Simulation summary

Calculations on Ni2HgSn intermetallic (No. 183) with GGA-PBE yield a density of states within about 0.4 eV of the Fermi energy of 0.638 states/eV per atom. With DFT-LDA, we obtain for SnPb2S2Te (No. 71) ((001)-plane biaxial strain: -4.5%) an atomic volume of 25.0 Å3/atom. Calculations on SbNi6AsO12 (No. 216) with PBE+U yield a cell length a of 9.523 Å. With GGA-PBE, we obtain for B2 NiSi (No. 221) a density of states within about 0.2 eV of the Fermi energy of 0.277 states/eV per atom and an average Fermi velocity of 7.070 10⁵ m/s. Calculations on hafnium chloride (HfCl4) (No. 13) with PET-OMat-S+D3(BJ) (machine-learned potential) yield an atomic volume of 27.4 Å3/atom. As measured, HfCl4 (P2/c) has a volume of 27.35 Å³/atom (diffraction). Calculations on ordered PbZr0.5Hf0.5O3 (No. 25) with r²SCAN yield a formation enthalpy of -2.73 eV atom⁻¹. With DFT-LDA, we obtain for PbSi3C2Ge2 (No. 156) a density of states within about 0.2 eV of the Fermi energy of 0.176 states/eV per atom. With HSE, we obtain for Li5NCl2 (No. 166) (+1.5% [1-100] uniaxial strain) a calculated direct band gap of 3.160 eV. With GGA-PBEsol, we obtain for In2SbF (No. 129) a formation enthalpy of -0.77 eV atom⁻¹. With revPBE+SOC, we obtain for PtIn2 (Fm-3m) a density of states within about 0.2 eV of the Fermi energy of 0.396 states/eV per atom and an average Fermi velocity of 10.52 10⁵ m/s. With MACE-MPA-0 (machine-learned potential), we obtain for TiSn3S8 (R-3m) a minimum optical phonon frequency ω_min at the Γ point (imaginary modes negative) of 53.30 1/cm. With WC, we obtain for NbMoCN (P3m1) (-1.2% biaxial strain in the (0001) plane) a calculated E_gap of 0.00 eV. With GGA-PBE, we obtain for SrAu5 intermetallic (No. 191) (-0.75% [0001] uniaxial strain) an atomic volume of 21.9 Å3/atom. Experiment gives unstrained SrAu5 (P6/mmm) a volume of 21.10 Å³/atom (diffraction). With r²SCAN, we obtain for W3Nb2C2N3 (No. 187) an atomic volume of 10.7 Å3/atom. Calculations on HgZnSeTe (R3m) with GGA-PBE yield a minimum optical phonon frequency ω_min at the Γ point (imaginary modes negative) of 24.23 1/cm. Calculations on ordered Na0.5Li0.5NbO3 (No. 146) (under 6 GPa pressure) with GGA-PBEsol yield a static dielectric constant of 39.9. With r²SCAN, we obtain for WRh intermetallic (No. 123) a density of states within about 0.2 eV of the Fermi energy of 0.441 states/eV per atom and an average Fermi velocity of 7.931 10⁵ m/s. Calculations on tantalum cadmium selenide (TaCdSe2) (No. 187) with GGA-PBE yield a C13 of 11.24 GPa, a C33 of 54.46 GPa, a C44 of 5.99 GPa and a ν_VRH of 0.288. With GGA-PBE, we obtain for CaSn intermetallic (No. 63) (+1% [001] uniaxial strain) a density of states within about 0.2 eV of the Fermi energy of 0.507 states/eV per atom, a ΔE vs. the undeformed cell of 0.455 meV per atom and an axial stress under uniaxial loading (tensile positive) of 0.573 GPa. Calculations on a freestanding sheet of MoTaSe3Te (strained -1% along both in-plane axes) with r²SCAN (remark: doubtful) yield a WF of 5.53 eV. Calculations on lead cadmium selenide (PbCdSe2) (No. 166) ((0001)-plane biaxial strain: -1.5%) with r²SCAN yield a cell length a of 4.122 Å, a unit cell dimension c of 41.80 Å, a mass per unit volume of 7.734 g/cc, an average distance from each atom to its closest neighbor of 2.922 Å, a d_min(Se–first shell) of 2.847 Å and a maximum first-shell Se–neighbour separation r_max of 3.052 Å. Calculations on Fe3Co8Pd intermetallic (No. 10) with EAM (force field) yield a minimum optical phonon frequency ω_min at the Γ point (imaginary modes negative) of 67.73 1/cm. Calculations on a sheet of VNbS4 with HSE yield a net magnetization of 0.33 Bohr magnetons per atom. Calculations on WMoS3Te (P3m1) (+2% biaxial strain in the (0001) plane) with PBE+D3(BJ) yield an atomic volume of 19.5 Å3/atom. With RPBE, we obtain for In2O (Pn-3m) (at 2 GPa) a calculated E_gap of 0.00 eV. Calculations on Ga4In2As5Sb (No. 156) with r²SCAN yield an atomic volume of 25.7 Å3/atom. Calculations on magnesium chloride (MgCl2) (No. 58) with GW (G₀W₀@PBE) yield a calculated E_gap of 7.61 eV. Experimentally, MgCl2 (R-3m) has a band gap of 9.2 eV. Calculations on ordered WSe0.5Te1.5 (No. 164) with rev-vdW-DF2 yield an atomic volume of 24.2 Å3/atom. With GGA-PBEsol, we obtain for chromium manganese boride (CrMnB8) (No. 10) an atomic volume of 7.2 Å3/atom. With DFT-LDA, we obtain for a freestanding sheet of ordered GeS0.5Se0.5 an EA of 3.51 eV. Calculations on zirconium carbide (ZrC) (No. 225) (in the TaC lattice) with r²SCAN (remark: without LO-TO splitting) yield a highest-frequency Γ mode without LO–TO splitting of 549 1/cm. Calculations on MgMnTe2 (Pmn21) with PET-OMat-S+D3(BJ) (machine-learned potential) (remark: not the ground state) yield a formation enthalpy of -0.43 eV atom⁻¹.